First-principles data

When a neutral Se-on-Te antisite (site 3 of 3) in Hf2TaSe3Te3 in P3m1 (36-atom cell, from the pure elements) is calculated with r2SCAN+D3(BJ), the formation energy E_f is -0.92 eV.
We ran DFT-LDA on a neutral Au-on-Sc antisite (6-fold site) in scandium gold oxide (Sc3AuO6) in P-1 (30-atom cell) (remark: doubtful) and found that its calculated largest spacing between adjacent energy levels near the Fermi level is 1.211 eV.
When Ga at the Cu position in Cu2ZnSiS4 in Pmn21 (25% Ga) is calculated with HSE, the length of lattice vector a is 7.295 Å, the unit cell dimension b is 6.814 Å, the unit cell dimension c is 6.219 Å, the mean distance between the dopant and its 4 nearest neighbours is 2.709 Å and the atomic volume change ΔΩ/Ω0 is 5.054 %.
We ran HISS on barium manganese germanide (BaMn2Ge2) in I4/mmm and found that its N(E) within ~0.2 eV of EF is 0.241 states/eV per atom, its spin polarisation in the vicinity of the Fermi level is 77.54 % and its max. atomic spin moment ms is 4.071 Bohr magnetons. When it is measured, the ordered moment is 3.6 μB (for Mn, roughly, at 2 K, by neutron diffraction).
We ran r2SCAN+rVV10 on magnesium zinc oxide (Mg2Zn5O7) in Immm (remark: doubtful: it includes the strain energy of another functional's geometry) and found that its formation energy per atom is -2.00 eV/atom.
We ran HSE on a neutral Al-site vacancy in titanium aluminum nitride (Ti6Al2N) in Fm-3m (36-atom cell, from the pure elements) (remark: doubtful: it includes the strain energy of another functional's geometry) and found that its formation energy E_f is 4.17 eV.
We ran GGA-PBEsol on B2NP(11-20) in R3m (7.3 Å film) and found that its ionization energy is 5.17 eV.
We ran optB88-vdW on a neutral Ta-on-As antisite (8-fold site) in TaAs2 in C2/m (36-atom cell, Ta-rich) (remark: doubtful: it includes the strain energy of another functional's geometry) and found that its formation energy E_f is 2.51 eV.
When a freestanding sheet of AsSeCl in C2/m (3 layers) is calculated with HSE06+D3, the cleaving energy is 0.20 J/m^2.
When a neutral Sc-site vacancy in yttrium scandium nitride (YSc2N) in R-3m (36-atom cell, from the pure elements) is calculated with PET-OMAD-S (machine-learned potential), the formation energy E_f is 2.97 eV.
We ran r²SCAN on Nb at the Sc position in magnesium scandium silicide (MgSc2Si2) in P4/mbm (1 in 12) and found that its N(E) within ~0.4 eV of EF is 0.359 states/eV per atom.
We ran SevenNet-l3i5 (machine-learned potential) on Nb at the Hf position (site 3 of 3) in ordered Hf0.75Ti0.25O2 in Pm (1 in 12) and found that its substitution energy E_sub is 3.12 eV.
When Ir at the Co position in indium cobalt antimonide (InCoSb) in F-43m (1 in 8) is calculated with GAM, the substitution energy E_sub is -0.60 eV.
We ran r²SCAN on AuSbTe in C2/m and found that its calculated energy gap is 0.00 eV.
When Sr2Pd2In3 in C2/m is calculated with vdW-DF2, the N(E) within ~0.4 eV of EF is 0.527 states/eV per atom.
When intermetallic Pt6NbAl8 in Cm (middle pair) is calculated with PBEsol+DMFT, the largest paramagnetic-state d-shell local moment at long times is 0.203 Bohr magnetons and the largest instantaneous d-shell moment m_inst is 1.730 Bohr magnetons.
When the (10-10) surface of LaAu2ZnGa2 in P-3m1 (11.4 Å film) is calculated with GGA-PBEsol, the N(E) within ~0.2 eV of EF is 0.561 states/eV per atom.
When intermetallic MnIr3 in Pm-3m is calculated with vdW-DF-cx, the total magnetic moment per atom is 0.52 Bohr magnetons per atom.
When Sb at the Si position (site 2 of 2) in Ti4Pt4GeSi3 in I-42m (1 in 6) is calculated with HSE, the calculated largest spacing between adjacent energy levels near the Fermi level is 1.523 eV and the calculated energy gap between occupied and unoccupied states is 0.000 eV.
We ran DFT-LDA on As substituting for P in BaPd2PSb in Fmmm (1 in 6) and found that its N(E) within ~0.4 eV of EF is 0.439 states/eV per atom.
When intermetallic SrCaAuAg(110) in F-43m (5.2 Å film) is calculated with r²SCAN (remark: doubtful), the N(E) within ~0.2 eV of EF is 0.704 states/eV per atom.
We ran HSE on the (101) surface plane of tantalum niobium germanide (TaNb2Ge2) in P4/mbm (9.4 Å film) and found that its electron work function is 3.93 eV.
When W at the Ni position in Ni2SiO4 in Fd-3m (25% W) is calculated with LDA+U (remark: doubtful: the moment doesn't fit the electron count, so bands are partly filled on this k-mesh), the total spin moment per cell is 7.658 Bohr magnetons and the max. atomic spin moment ms is 1.845 Bohr magnetons.
We ran WC on Tl substituting for Sn in a sheet of SnPS3 (25% Tl) and found that its total spin moment per cell is 0.988 Bohr magnetons and its max. atomic spin moment ms is 0.144 Bohr magnetons.